Compound  Space group  observed  Theory  Result
monoclinic Na2Ti2O5  C2/m  Na2Ti2O5 (orthorhombic): density = 3.42 g/cm³  HSE06 hybrid DFT  theoretical least direct gap 5.11 eV; density 2.99 g/cm³; energy above competing phases 30 meV/atom
Mg2HgS3  Cmc21  -  r2SCAN+rVV10  theoretical least direct gap 2.42 eV
triclinic CaAl2Ge2O8  P-1  -  HSE06 hybrid DFT  theoretical least direct gap 5.85 eV; theoretical band gap with spin-orbit coupling 5.85 eV
monoclinic LaAsO3  P21/m  -  HSE06 hybrid DFT  theoretical least direct gap 3.97 eV; density 6.16 g/cm³; energy above competing phases 13 meV/atom
Y2HgO4  P-3m1  -  r2SCAN meta-GGA  theoretical least direct gap 3.05 eV
triclinic Na4WO5  P-1  -  r2SCAN meta-GGA  theoretical least direct gap 3.94 eV
orthorhombic Rb2HfS3  Pnma  -  HSE06 hybrid DFT  theoretical least direct gap 2.90 eV
orthorhombic RbSeO2F  Pnma  -  HSE06 hybrid DFT  theoretical least direct gap 3.92 eV
orthorhombic ScSCl  Pmmn  -  HSE06 hybrid DFT  theoretical least direct gap 3.11 eV
monoclinic SrTiGeO5  P21/c  -  HSE06 hybrid DFT  theoretical least direct gap 4.72 eV; theoretical band gap with spin-orbit coupling 4.58 eV
monoclinic BiSb3S6  P21/m  -  HSE06 hybrid DFT  theoretical least direct gap 1.83 eV
Ge2TeSe  Pm  -  HSEsol  theoretical least direct gap 0.57 eV; theoretical band gap with spin-orbit coupling 0.40 eV; density 5.75 g/cm³; energy above competing phases 57 meV/atom
tetragonal BaZrN2  P4/nmm  smallest direct gap = 1.99 eV (298 K, diffuse reflectance)  HSE06 hybrid DFT  theoretical least direct gap 2.07 eV
half-Heusler ZrRhSb  -  -  HSE06 hybrid DFT  theoretical least direct gap 2.53 eV; density 8.53 g/cm³; energy above competing phases -336 meV/atom
trigonal In2TiF6  P-3m1  -  HSE06+D3  theoretical least direct gap 4.72 eV; density 4.06 g/cm³; energy above competing phases 3 meV/atom
orthorhombic K2CuAs  Cmcm  -  HSEsol  theoretical least direct gap 1.98 eV; theoretical band gap with spin-orbit coupling 1.83 eV; density 3.30 g/cm³; energy above competing phases -25 meV/atom
CuGeAsSe  Pmn21  -  HSE06 hybrid DFT  theoretical least direct gap 0.09 eV; theoretical band gap with spin-orbit coupling 0.00 eV; density 5.49 g/cm³; energy above competing phases 9 meV/atom
rhombohedral CaPb3Te4  R-3m  -  HSE06 hybrid DFT  theoretical least direct gap 1.44 eV
monoclinic LiTa3O8  C2/c  -  HSE06 hybrid DFT  theoretical least direct gap 5.08 eV
monoclinic Cd2MoO4(SeO3)  P21  -  HSE06 hybrid DFT  theoretical least direct gap 5.11 eV; density 4.68 g/cm³; energy above competing phases -9 meV/atom
trigonal MoSeS  P-3m1  -  r2SCAN+rVV10  theoretical least direct gap 1.65 eV
tetragonal Cu2MgSnS4  P-42m  Cu2MgSnS4 (I-42m): band gap = 1.6 eV  HSE06 hybrid DFT  theoretical least direct gap 1.23 eV
orthorhombic GaAl2N3  Cmc21  GaAl2N3 (alloy, P63mc): band gap = 4.87 eV (film, optical transmittance and reflectance)  HSE06 hybrid DFT  theoretical least direct gap 4.78 eV
orthorhombic SrSbO2Cl  Cmcm  -  HSE06 hybrid DFT  theoretical least direct gap 4.33 eV
tetragonal NaInSnSe4  I-4  -  HSE06 hybrid DFT  theoretical least direct gap 2.53 eV; density 4.17 g/cm³; energy above competing phases 1 meV/atom
monoclinic Ga2Si2O7  P21/c  -  HSE06 hybrid DFT  theoretical least direct gap 5.84 eV; density 4.21 g/cm³; energy above competing phases 41 meV/atom
monoclinic AlNbO4  -  -  HSE06 hybrid DFT  theoretical least direct gap 5.35 eV
rhombohedral Mg3TeO6  R-3  -  r2SCAN+rVV10  theoretical least direct gap 4.27 eV
rhombohedral SrTi(BO3)2  R-3  -  HSE06 hybrid DFT  theoretical least direct gap 4.98 eV; theoretical band gap with spin-orbit coupling 4.86 eV
orthorhombic CuGeAsS  Pmn21  -  HSE06 hybrid DFT  theoretical least direct gap 1.00 eV; density 4.95 g/cm³; energy above competing phases -28 meV/atom
orthorhombic Ba2WO5  Pnma  band gap = 3.9 eV (powder, UV-vis diffuse reflectance)  r2SCANh  theoretical least direct gap 4.17 eV; theoretical band gap with spin-orbit coupling 4.08 eV; density 7.33 g/cm³; energy above competing phases -8 meV/atom
monoclinic Cu2CdIn2Se5  Cm  -  HSE06 hybrid DFT  theoretical least direct gap 0.61 eV; theoretical band gap with spin-orbit coupling 0.58 eV; density 5.59 g/cm³; energy above competing phases 12 meV/atom